- monoclinic Ba₂BiMg₂P₂SbSr₂ (No. 8): DFT-PBEsol ρ_calc 4.647 g/cm3, average distance from each atom to its closest neighbor 2.883 Å, cell parameter a 16.75 Å, unit-cell parameter b 4.517 Å, c-axis length 8.418 Å, β (conventional cell) 90.48 °
- B6NP5 (Pmm2), +1.5% biaxial strain in the (001) plane: DFT (LDA) conduction-band effective mass 0.42 m0
- tetragonal OSe₂TeY (No. 129): DFT-r2SCAN ρ_calc 5.816 g/cm3, average distance from each atom to its closest neighbor 2.510 Å, cell parameter a 4.029 Å, c-axis length 13.73 Å, average Y-site bond length (4 nearest neighbors) 2.284 Å
- tetragonal Cu₅Si₄W (No. 123): PET-OMat-S (machine-learned potential) lowest Γ-point phonon frequency excluding acoustic modes (imaginary reported as negative) 43.68 cm^-1
- orthorhombic Ta₃Ti₂W₃ (No. 71), under 8 GPa: EAM (force field) mean atomic volume 16.4 A^3/atom
- tetragonal Be₂SSe (No. 115): DFT-r2SCAN mean atomic volume 15.8 A^3/atom
- cubic AlCoMnTa (No. 216), +0.8% (110) biaxial strain: DFT-HSE06 mean atomic volume 12.9 A^3/atom
- rhombohedral B₄GaP₅ (No. 160), -0.5% (0001) biaxial strain: DFT-r2SCAN cell parameter a 3.302 Å, c-axis length 41.45 Å, ρ_calc 3.408 g/cm3, average distance from each atom to its closest neighbor 1.992 Å, shortest P nearest-neighbour distance 1.957 Å, maximum distance from P to its first-shell neighbors 2.010 Å
- monoclinic Al₆AsGa₂N₄Sb₃ (No. 8), +3% [010] uniaxial strain: DFT-r2SCAN theoretical band-gap energy 0.00 eV
- tetragonal C₄Hf₄Nb (No. 87), under biaxial strain of -3% in the (001) plane, other dimensions fixed: OFR2 density of states N(E) averaged over approximately EF ± 0.2 eV 0.452 states/eV per atom
- Ag8Sn3 (C2/m): DFT-HSE06 theoretical band-gap energy 0.00 eV
- monoclinic O₆Sb₂Zn (No. 12): DFT-r2SCAN (remark: doubtful) mh* (harmonic average over directions) 1.483 m0
- InAlCl6 (C2), +0.5% uniaxial strain along [100]: rev-vdW-DF2 theoretical minimum direct band gap 3.620 eV
- rhombohedral FHNiO (No. 160), parallel spin configuration: DFT-PBEsol magnetic moment 0.50 μ_B/atom
- rhombohedral Al₅AsGa₃P₇ (No. 160), -0.75% (0001) biaxial strain: DFT-HSE06 theoretical minimum direct band gap 2.801 eV, strain energy 1.772 meV atom⁻¹, mean in-plane normal stress in the tension-positive convention -1.532 GPa
- B2 AlNi: OFR2 mean atomic volume 11.7 A^3/atom; vs experiment: volume = 11.96 Å³/atom (diffraction)